First-principles data

ScPdAgAu in I-4m2 by DFT (r2SCAN) -> quadrupole coupling size (Pd) 23.6 MHz, highest NQR line (Pd) 7.08 MHz, field gradient Vzz (Ag) -9.60 ×10²¹ V/m², field gradient's asymmetry (Ag) 0.00
ordered Mg7Hf0.5Zr0.5 in Pm by DFT (r2SCAN) -> elastic constant (C44) 42.7 GPa, elastic constant (C55) 8.2 GPa, elastic constant (C66) 25.3 GPa, elastic constant (C15) 0.2 GPa, elastic constant (C25) 1.0 GPa, elastic constant (C35) -1.9 GPa
MgSn5 in C2/m by DFT (r2SCAN) -> interband ε2 (0.5 eV) 177, interband ε2 (0.75 eV) 125, interband ε2 (1 eV) 86, interband ε2 (1.25 eV) 59, interband ε2 (1.5 eV) 39, interband ε2 (2 eV) 22
K3Ca(CO3)(PO4) in P21/m by hybrid DFT (HSE06) -> calculated band gap 6.18 eV
K2Na2Nd4Nb2O13 in C2/c by DFT (r2SCAN) (remark: 4f levels left out) -> energy above hull 0.0 meV/atom, density 5.13 g/cm³
Fr4Rb3F8 in C2/m by DFT (r2SCAN) -> mean Bader basin volume (Fr) 38.6 Å³, mean Bader basin volume (Rb) 28.1 Å³, mean Bader basin volume (F) 18.8 Å³
Fr3Sb (francium antimonide) in Fm-3m by r²SCAN + SOC -> valence spin splitting 0.00 meV, valence spin splitting coefficient α 0.00 eV Å, conduction spin splitting 0.00 meV, conduction spin splitting coefficient α 0.00 eV Å
CaRuSn in P4/nmm by DFT (r2SCAN) -> unscreened plasma energy of free electrons 2.11 eV, least unscreened plasma energy over polarisations 1.25 eV, lowest plasmon 12.74 eV, plasmonic quality −ε1/ε2 at 633 nm 0.00, sunlight absorbed by an opaque piece 51 %, daylight through a 10 nm film 34 %
NiMn2SnO6 (nickel manganese tin oxide) in P1 by r²SCAN+U -> net magnetic moment 0.60 μB per atom
ordered Hf0.5Zr4.5Sn in P4/mmm by DFT (r2SCAN) -> interband ε2 (0.5 eV) 90, interband ε2 (0.75 eV) 74, interband ε2 (1 eV) 53, interband ε2 (1.25 eV) 39, interband ε2 (1.5 eV) 28, interband ε2 (2 eV) 20
ZnCr2O4 (zinc chromium oxide) in Fd-3m by r²SCAN+U -> formation energy -2.26 eV per atom [experimental value: formation enthalpy -1550 kJ/mol (298 K, thermochemical tables)]
Hf3V3N (hafnium vanadium nitride) in Fd-3m by DFT (r2SCAN) -> states at the Fermi level per eV per atom of its element (Hf 5d) 0.55, states at the Fermi level per eV per atom of its element (V 3d) 1.05, states at the Fermi level per eV per atom of its element (N 2p) 0.056